According to r²SCAN, the (110) surface of HfSiO4 (F-43m) (11.7 Å film) has an ionization energy of 5.61 eV.

At the PET-MAD-S 1.6+D3(BJ) (machine-learned potential) level, an atomically thin sheet of beta-indium monoselenide (3 layers) shows a cleavage energy of 0.31 J/m2.

At the LDA level, a neutral La interstitial in La2NiSi3 (P-6m2) (24-atom cell) (remark: doubtful: the result may have an error that comes from the set-up or the analysis) shows a largest shift of a host atom of 2.208 Å.

According to LDA, an atomically thin sheet of alpha-germanium selenide (Pnma) (1 layer) has an ionization energy of 4.80 eV. Measurements on GeSe (orthorhombic (GeS-type, Pnma)) find an ionisation energy of 5.47 eV (photoemission).

According to LDA, an atomically thin sheet of hexagonal graphite (carbon) (4 layers) has an electron affinity of 4.74 eV. Measurements on C (graphite, P63/mmc) find an electron affinity of 4.6 eV.

At the PBE level, hexagonal sodium carbonate (P63/mmc) shows a volume of 12.7 Å³/atom. Experiment gives Na2CO3 (C2/m) a volume of 11.56 Å³/atom (295 K, diffraction).

According to PBEsol, Bi substituting for Mg in MgO (Fm-3m) (6.25% Bi) has a lattice constant a of 4.320 Å, a mean distance from the doped site to its 6 nearest neighbours of 2.340 Å and a change in volume per atom of 8.091 %.

According to PBEsol, marcasite iron ditelluride (Pnnm) (remark: doubtful: the gap is so narrow that the bands may be crossed or inverted) has a theoretical band gap of 0.08 eV. Experiment gives it a band gap of 0.92 eV (marcasite, polycrystal, thermal gap, from data above 600 K).

At the LDA level, hexagonal Mo3InTe3(0001) surface (P63/m) (6.8 Å film) shows a work function of 4.63 eV.

At the PBE0@PBE level, a sheet of SiH (P-3m1) (1 layer) shows an electron affinity of 2.25 eV.

According to PBE, tetragonal AlSc2N3(001) surface (I4/mmm) (13.1 Å film) has an electron affinity of 2.92 eV.

At the HSE06 level, orthorhombic BiSbS2I2 (Pmc21) shows a theoretical widest gap near the Fermi level of 2.347 eV and a theoretical gap between filled and empty levels of 2.347 eV.

At the r²SCAN level, monoclinic ordered Ge0.25Si0.75 (Cm) shows a shear modulus (Hill average) of 66.30 GPa, a Young's modulus (Hill average) of 160.0 GPa, a Poisson's ratio (Hill average) of 0.207, a longitudinal speed of sound in a polycrystal of 7.554 km/s, a transverse speed of sound in a polycrystal of 4.593 km/s and an elastic Debye temperature of 550.0 K.

At the r²SCAN level, Si substituting for N in In2AsN (P-4m2) (25% Si) shows a density of states within about 0.4 eV of the Fermi level of 0.219 states/eV per atom.

At the PW91 level, wurtzite gallium nitride(10-10) surface (8.4 Å film) shows a theoretical smallest direct gap of 1.549 eV. Measurements on bulk GaN (wurtzite, P63mc) find a band gap of 3.4 eV (optical).

According to r²SCAN, substitutional vanadium on the molybdenum site (site 1 of 3) in hexagonal WMo6C7 (P-6m2) (5.56% V) has a density of states within about 0.4 eV of the Fermi level of 0.230 states/eV per atom.